Computed values

| Compound | Symmetry | Case | lab value | Method | Remark | Result |
|---|---|---|---|---|---|---|
| HfV3P2 | I4mm | +1.5% biaxial strain in the (110) plane | - | DFT-r2SCAN | - | D(E) averaged from about 0.2 eV below to about 0.2 eV above EF 0.743 states/eV per atom; ΔE vs. the undeformed cell 8.838 meV per atom; mean in-plane stress σ∥ (positive = tensile) 6.506 GPa |
| PdAu3 | I4/mmm | - | - | LDA+SOC | - | computed band-gap energy 0.00 eV |
| LuScNb2O8 | Cm, No. 8 | - | - | r2SCAN+D3(BJ)-ATM | - | computed band-gap energy 3.72 eV |
| Na2CdZn3AlGaS8 | P1 | - | - | TM | - | computed smallest valence-to-conduction band gap at the same k-point 2.504 eV |
| Ti4CuAl3 | P4/mmm, No. 123 | - | - | MACE-MPA-0 (machine-learned potential) | - | mean atomic volume 15.7 Å3/atom |
| MgCdSeS | Cc, No. 9 | - | - | DFT-PBEsol | - | me* 0.17 m0 |
| KSrRhH6 | F-43m, No. 216 | +3% (110) biaxial strain | - | PET-OMAD-S (machine-learned potential) | - | mean atomic volume 13.0 Å3/atom |
| HgZn4SeTe4 | R3m | - | - | DFT-PBEsol | doubtful | mean phonon thermal conductivity κph at a temperature of 300 K 2.009 W/m-K; lattice thermal conductivity in the c direction at 300 K 0.877 W/m-K; directionally averaged lattice thermal conductivity at 300 K without isotope scattering 2.049 W/m-K |
| Zr2SnSe5Te | Cm, No. 8 | - | - | r2SCAN+D3(BJ) | - | mass density 5.564 g/cm^3; mean nearest-neighbour (NN) spacing 2.680 Å; cell parameter a 14.47 Å; unit cell dimension b 3.844 Å; lattice parameter c 9.155 Å; angle β between the conventional lattice vectors a and c 105.1 deg |
| Nb2IrPt5 | I4/mmm, No. 139 | - | - | DFT-r2SCAN | - | enthalpy of formation -0.58 eV per atom |
| L12 VRh3 | - | -1.5% strain applied along the [111] axis | unstrained VRh3 (Pm-3m): volume 13.66 Å³/atom (diffraction) | DFT-r2SCAN | - | mean atomic volume 13.3 Å3/atom |
| Ta2MoN3 | R32 | - | - | DFT-r2SCAN | - | mean atomic volume 10.5 Å3/atom |
| Hg3ZnSTe3 | R3m, No. 160 | - | - | GW (G₀W₀@HSE06) | - | computed band-gap energy 0.59 eV |
| ZnIn2Se4 | P-42m | - | - | DFT-r2SCAN | - | me* 0.15 m0 |
| Be3ZnSeTe3 | Pm, No. 6 | -2% (100) biaxial strain | - | DFT-PBEsol | - | ΔE vs. the undeformed cell 7.909 meV per atom; mean in-plane stress σ∥ (positive = tensile) -2.949 GPa |
| CaGeS2 | Pm | - | - | GW (G₀W₀@HSE06) | - | computed band-gap energy 1.10 eV |
| CH4 | I-43m, No. 217 | 2 GPa | - | PBEsol+D3(BJ) | - | softest optical mode frequency at q = 0 (negative if unstable) 249.3 1/cm |
| LiInSSe | I2_12_12_1, No. 24 | +1.5% strain applied along the [100] axis | - | DFT-PBEsol | - | ΔE vs. the undeformed cell 0.371 meV per atom; uniaxial stress σ (positive in tension) 0.336 GPa |
| Y6Zn2AlIn3 | I4mm, No. 107 | - | - | PET-OMat-S (machine-learned potential) | - | S-wave velocity of the polycrystalline material 2.258 km s⁻¹; θD from the mean sound velocity 256.8 K |
| CuAl2-type AgIn2 | - | -4.5% (110) biaxial strain | - | DFT-PBEsol | - | D(E) averaged from about 0.2 eV below to about 0.2 eV above EF 0.363 states/eV per atom; mean in-plane stress σ∥ (positive = tensile) -4.878 GPa |
| Y3Sb2S | P-3m1 | - | - | DFT-PBEsol | - | elastic stiffness constant C33 114.1 GPa; elastic stiffness constant C44 65.59 GPa; directionally averaged bare plasma frequency 3.345 eV; in-plane Drude plasma frequency 3.698 eV; intraband plasma energy for polarisation parallel to the c axis 2.495 eV; directionally averaged resistivity–mean free path product 27.63 10⁻¹⁶ Ω m² |
| TiCuAl3 | P3m1, No. 156 | - | - | PET-MAD-S 1.6 (machine-learned potential) | - | enthalpy of formation -0.18 eV per atom |
| tetragonal GeO2 | - | +1.6% strain applied along the [110] axis | unstrained GeO2 (rutile, P42/mnm): band gap 4.68 eV (10 K, optical absorption) | DFT (LDA) | - | computed smallest valence-to-conduction band gap at the same k-point 1.494 eV |
| Mg2PSb3 | Cmc2_1, No. 36 | - | - | DFT-r2SCAN | - | mass density 3.947 g/cm^3; mean nearest-neighbour (NN) spacing 2.619 Å; cell parameter a 13.56 Å; unit cell dimension b 7.678 Å; lattice parameter c 7.191 Å; average distance from the Sb site to its first coordination shell 2.555 Å |